Computed values

## DyCuOSe in P4/nmm
DFT-r2SCAN results
atomic volume: 16.3 Å³/atom

## Ag4 Ba1 Sr2 in Immm
DFT-r2SCAN results
atomic volume: 30.9 Å³/atom

## Bi10Se3 in R-3m
r2SCAN+D4 results
atomic volume: 33.2 Å³/atom

## Bi3 Sr5 in P63/mcm
r2SCAN+rVV10 results
atomic volume: 37.9 Å³/atom

## B6 Sc2 Ta1 in P6/mmm
DFT-r2SCAN results
atomic volume: 9.6 Å³/atom

## Cu2 Fe3 S10 in P1
DFT-r2SCAN results
atomic volume: 14.3 Å³/atom

## As3 Cs1 O12 Sn2 in R-3
DFT-HSE06 results
atomic volume: 15.2 Å³/atom

## bismuth telluride bromide (BiTeBr) in P3m1
r2SCAN+D4 results
atomic volume: 35.6 Å³/atom

## As3 Pb4 in R-3m
optB86b-vdW results
atomic volume: 28.5 Å³/atom

## Cd1 K2 O4 Sn1 in I-4
DFT-r2SCAN results
atomic volume: 18.0 Å³/atom

## columbite manganese niobate
r2SCAN+U results
atomic volume: 11.8 Å³/atom
experiment: volume = 11.73 Å³/atom (diffraction)

## digallium tritelluride (Ga2Te3) in Imm2
DFT-r2SCAN results
atomic volume: 32.3 Å³/atom

## Ag2 Ba1 O2 in I41/amd
DFT-r2SCAN results
atomic volume: 18.5 Å³/atom

## GaS2 in P-1
DFT-HSE06 results
atomic volume: 26.6 Å³/atom

## Al2 Ge1 O5 in Cmcm
DFT-r2SCAN results
atomic volume: 9.8 Å³/atom

## Ag2HgSiS4 in I-42m
DFT-r2SCAN results
atomic volume: 22.4 Å³/atom